{"formula": "Y2ScInN4", "sg": "Cmmm", "case": "+1.2% biaxial strain in the (001) plane", "xc": "PBE0", "theoretical band gap [eV]": 2.54}
{"formula": "K3H2F", "sg": "P-3m1", "xc": "PBE0", "theoretical band gap [eV]": 5.39}
{"formula": "vanadium dibromide (VBr2)", "sg": "P-3m1", "xc": "LDA+U", "theoretical band gap [eV]": 2.94}
{"formula": "Ca3WO6", "sg": "C2/m", "case": "+1.5% uniaxial strain along [100]", "xc": "N12-SX", "theoretical band gap [eV]": 4.78, "measured": "unstrained Ca3WO6 (P21/c): band gap = 3.6 eV (powder, diffuse reflectance)"}
{"formula": "hexagonal delafossite YCuO2", "xc": "DFT-HSE06", "theoretical band gap [eV]": 3.97, "measured": "YCuO2 (phase not stated): optical gap = 3.5 eV"}
{"formula": "InSbF6", "sg": "C2/m", "case": "+1.5% shear strain between [100] and [010]", "xc": "DD-RSH-CAM+SOC", "remark": "doubtful: the cells may differ in a second way, such as a distortion that only some of them made, so their differences needn't come from the stated change", "theoretical band gap [eV]": 6.55}
{"formula": "Ba4SeS2Te", "sg": "Pmmm", "xc": "optB88-vdW", "theoretical band gap [eV]": 1.87}
{"formula": "SrGaAlS4", "sg": "P4/nbm", "xc": "r²SCAN0", "theoretical band gap [eV]": 4.82}
{"formula": "RhIrCu4", "sg": "P4/mmm", "xc": "DFT-HSE06", "theoretical band gap [eV]": 0.00}
{"formula": "CdMg3ZnS2Te3", "sg": "Cm", "xc": "DFT-HSE06", "theoretical band gap [eV]": 2.15}
{"formula": "monoclinic tungsten diphosphide", "case": "+3% uniaxial strain along [100], other dimensions held", "xc": "revTPSS", "theoretical band gap [eV]": 0.00, "measured": "unstrained WP2 (Cmc21): band gap = 0 eV (a metal, no gap)"}
{"formula": "B2 cobalt monosilicide", "xc": "GW (G0W0 from PBE)", "theoretical band gap [eV]": 0.00}
{"formula": "Al7PSb6", "sg": "I-4m2", "xc": "DFT-r2SCAN", "theoretical band gap [eV]": 1.18}
{"formula": "Al3PAsSb", "sg": "C222", "case": "-1% uniaxial strain along [010]", "xc": "evGW0@r²SCAN", "theoretical band gap [eV]": 1.58}
{"formula": "ringwoodite (dimagnesium silicate)", "case": "+3% biaxial strain in the (110) plane", "xc": "CAM-B3LYP", "theoretical band gap [eV]": 9.67, "measured": "unstrained Mg2SiO4 (Pnma): optical gap = 8.4 eV (optical absorption and reflectivity)"}
{"formula": "ScAl3N4", "sg": "Amm2", "case": "-0.8% uniaxial strain along [010]", "xc": "DFT-HSE06", "theoretical band gap [eV]": 4.13}